When CaF2-type cobalt disilicide (+1% (001) biaxial strain) is calculated with RPBE, the volume is 13 Å³/atom. Experiment gives unstrained CoSi2 (Fm-3m) a volume of 12.87 Å³/atom (diffraction). We ran optB88-vdW on SnSi₃ (space group Fmm2) and found that its volume is 26 Å³/atom. When Pt₂ThGe₂ (space group P4/nmm) is calculated with SevenNet-0 (machine-learned potential), the volume is 19 Å³/atom. When GaInO₃ (space group R3c) (+3% uniaxial deformation along [0001]) is calculated with DFT (PBEsol), the volume is 11 Å³/atom. When unstrained GaInO3 (P63/mmc) is measured, the volume is 11.42 Å³/atom (diffraction). We ran DFT (PBEsol) on Nb2C (space group P-3m1) (at 12 GPa) and found that its volume is 13 Å³/atom. We ran GFN1-xTB (tight binding) on Mo₃WS₈ (space group Pmm2) (+1.6% (001) biaxial strain) (remark: doubtful: it relaxed to a cell whose proportions differ from the given one's by over 8%) and found that its volume is 18 Å³/atom. When Ni₂Ru₂SiGe₃ (space group Pm) is calculated with DFT (PBEsol), the volume is 13 Å³/atom. We ran MACE-MPA-0 (machine-learned potential) on Pb₂CoMnLa₂ (space group P-4m2) and found that its volume is 27 Å³/atom. We ran DFT (PBEsol) on Sn₃TiO₈ (space group Immm) and found that its volume is 12 Å³/atom. We ran PBE+U on V₄Sr₃O₉ (space group C2) and found that its volume is 13 Å³/atom. We ran RPBE on D019 yttrium trialuminide (space group P6₃/mmc) (-3.6% (0001) biaxial strain) and found that its volume is 19 Å³/atom. When Pb3ZrSn2O9 (space group Cmmm) is calculated with DFT (PBEsol), the volume is 14 Å³/atom.